TiAg [P4/nmm, tetragonal] by optB86b-vdW (remark: doubtful: it includes the strain energy of another functional's geometry) -> formation energy per atom -0.06 eV/atom [measured: formation enthalpy = -3.199 kJ/mol (powder, direct synthesis calorimetry)]
CuAlHfTiO6 [R3] by MACE-MPA-0 (machine-learned potential) -> ΘD (elastic) 482.6 K
Cd3ZnSe4 [Cm], (010) surface, 10.5 Å film by PBEsol+D3(BJ) -> theoretical band gap 1.67 eV
CdHgZnTe3, (010) film, about 9 Å thick ({100} on the underlying tetragonal axes), with Se for the outermost Te by HSE06@PBE -> ionisation energy 5.81 eV
A-type La2O3(0001) slab, 6.2 Å thick film by PBE -> ionisation energy 5.61 eV
ZnTe [F-43m], In substituting for Zn, 1 in 16 by PBE+D3 (remark: doubtful: it includes the strain energy of another functional's geometry) -> substitutional energy 1.14 eV
HfNbZr2O8 [Fmm2, orthorhombic] by PBEsol -> lattice parameter a 7.139 Å, lattice parameter b 7.139 Å, length of lattice vector c 10.26 Å
C54-TiSi2, substitutional Ta impurity at the Ti site, 1 out of 12 by PET-OMAD-S (machine-learned potential) -> substitutional energy 0.19 eV
ordered Hf0.5Ti0.5W2 [F-43m, cubic] by PBE -> lattice parameter a 7.547 Å
Rh [Fm-3m, cubic], neutral single vacancy, calculated in a cell of 27 atoms by PBEsol -> near-Fermi-level density of states (DOS, window half-width ≈ 0.4 eV) 1.430 states/eV per atom
wurtzite ZnSe [P63mc] by PBE -> theoretical band gap 1.40 eV [measured: band gap = 2.8 eV (wurtzite, 300 K, direct)]
monoclinic GaAlO3 [C2/m], (001) surface, 5.6 Å film by PBEsol -> theoretical minimum direct energy gap 2.123 eV [measured: GaAlO3 (alloy, R-3c): band gap = 6.45 eV (film, XPS energy-loss onset)]
ZrCuInBi(100) slab [P4/nmm, tetragonal], 4.2 Å thick film by optB88-vdW -> work function Φ 4.37 eV
Ge6SiC(11-20) slab [P3m1, trigonal], 3.8 Å thick film by PBEsol -> average nearest-neighbour interatomic distance 2.186 Å, height difference between the highest and lowest nuclei in the film 2.748 Å, closest atom–atom distance 1.879 Å
InGa3Al2N6 [P-4m2, tetragonal], substitutional Hg impurity at the In site, 1 out of 4 by HSE06 (remark: doubtful) -> theoretical largest gap near EF 1.072 eV, net spin magnetic moment per cell 1 Bohr magnetons
InGaAlN3(010) slab [Cm, monoclinic], 6.5 Å thick film by PBEsol -> ionisation energy 5.55 eV
Ga2PAs [P3m1], Cd substituting for Ga (site 1 of 6), 1 in 18 by PBEsol -> substitutional energy 1.17 eV
Lu2Zn17 [R-3m] by BLYP -> near-Fermi-level density of states (DOS, window half-width ≈ 0.4 eV) 0.228 states/eV per atom
Pt4Se5Te3 [P3m1], neutral Pt-on-Te antisite (site 2 of 3), 36-atom cell, from the pure elements by PET-OMat-S (machine-learned potential) (remark: doubtful: it includes the strain energy of another functional's geometry) -> formation energy E_f 1.11 eV
zinc blende AlAs(110) slab [F-43m, cubic], 10.0 Å thick film by MACE-MPA-0 (machine-learned potential) -> surface formation energy 0.66 J m-2
Ba2ZrSnO6 [P4/mmm] by mBJ -> theoretical largest gap near EF 4.466 eV, theoretical energy separation between the highest filled and lowest empty states 4.466 eV [measured: BaZr0.5Sn0.5O3 (alloy, Pm-3m): band gap = 4.2 eV (UV-vis diffuse reflectance at room temperature)]
Hf2Zr3NbN6 [P3m1, trigonal], substitutional Ta impurity at the Nb site, 1 out of 4 by r2SCAN -> near-Fermi-level density of states (DOS, window half-width ≈ 0.4 eV) 0.266 states/eV per atom
NiAuSn8(010) slab [C222, orthorhombic], 5.7 Å thick film by PBEsol (remark: doubtful: the k-mesh, or the interpolation on it, may be too coarse) -> work function Φ 4.01 eV
GaAlNP [P3m1], (11-20) surface, 5.2 Å film by PBEsol -> surface formation energy 0.81 J m-2